TiSi (100) in #65, 7.2 Å thick layer; DFT (PBEsol); work function 3.95 eV
Ba₃Al₂Si₂ (010) in #71, 12.5 Å thick layer; DFT (r2SCAN); work function 3.15 eV
SnSi₅C₂ (010) in #8, 5.4 Å thick layer; DFT (r2SCAN); work function 5.07 eV
gamma-TiCu (001) in #129, 11.8 Å thick layer; DFT (r2SCAN); work function 4.25 eV
Mg2Cu2SnSb in Pmn21, (100) surface, 8.7 Å film; DFT (r2SCAN); work function 4.32 eV
PtSb₂ (101̄0) in #164, 3.5 Å thick layer; DFT (r2SCAN); work function 4.91 eV
SiTe2 in P-3m1, sheet, 5 layers; r2SCAN+D3(BJ); work function 4.85 eV
CoNbO₄ (001) in #12, 12.2 Å thick layer; DFT (PBEsol); work function 5.46 eV
CuAl₅ (001) in #10, 20.0 Å thick layer; PW91; work function 3.86 eV
Pt2Mo-type VNi₂ (010) in #71, 7.1 Å thick layer; DFT (r2SCAN); work function 4.51 eV
Fe₂SeTe (112̄0) in #187, 3.9 Å thick layer; PW91 (remark: doubtful); work function 4.40 eV
PdNiSi₂ (010) in #26, 11.7 Å thick layer; DFT (PBEsol); work function 4.38 eV
marcasite-type RuSb₂ (010), 16.7 Å thick layer; DFT (r2SCAN); work function 4.77 eV
CdIn₃ (0001) in #194, 13.5 Å thick layer; DFT (PBE); work function 3.81 eV
Al₂Cu, (110)-oriented film, approximately 12 Å thick, with In on the outermost Al sites; DFT (PBE); work function 4.19 eV
Pd, (101̄0)-oriented film, approximately 14 Å thick, with Ag on the outermost Pd sites; PW91; work function 4.79 eV
ZrMo₃Se₃Te₅ in #6, ultrathin sheet, thickness of 2 layers; r2SCAN+rVV10 (remark: doubtful); work function 5.47 eV
AgBiAsCl in #160, ultrathin sheet, thickness of 4 layers; r2SCAN+D3(BJ) (remark: doubtful); work function 3.62 eV
NiSi (001) in #59, 4.7 Å thick layer; rVV10; work function 4.62 eV [expt.: NiSi (Pnma): work function 4.84 eV]
WP (112̄0) in #187, 8.0 Å thick layer; revPBE; work function 4.37 eV
TaMoSe₄, selenium-site arsenic (next to 1 Mo and 2 Ta) in a sheet, substituted fraction x = 1/24; optB88-vdW; work function 5.67 eV
PtNiGeSi in P4mm, (110) surface, 7.1 Å film; DFT (PBE); work function 4.93 eV
CoNiSi₄ (101) in #123, 6.2 Å thick layer; PW91; work function 4.91 eV
hexagonal Na₃Bi (101̄0) in #194, 9.4 Å thick layer; DFT (LDA); work function 3.28 eV
TaVN (100) in #129, 7.7 Å thick layer; DFT (PBE); work function 3.83 eV
2H-TaS₂ in #194, ultrathin sheet, thickness of 2 layers; DFT (LDA); work function 6.19 eV [expt.: TaS2 (P63/mmc): work function 5.6 eV]
Sc₂Pt₃Si₂ (010) in #55, 13.0 Å thick layer; optB88-vdW; work function 3.77 eV
LaAu₂Si₂ (100) in #139, 6.6 Å thick layer; DFT (PBE); work function 4.14 eV
HfSnTe3S in Pm, sheet, 2 layers; DFT (LDA) (remark: doubtful); work function 5.53 eV
NbSeTe in #186, ultrathin sheet, thickness of 3 layers; DFT (PBE) (remark: doubtful); work function 5.23 eV
TaNbAsP (100) in #44, 5.0 Å thick layer; revPBE; work function 4.55 eV
orthorhombic RuB₂ (100), 4.3 Å thick layer; DFT (r2SCAN); work function 4.91 eV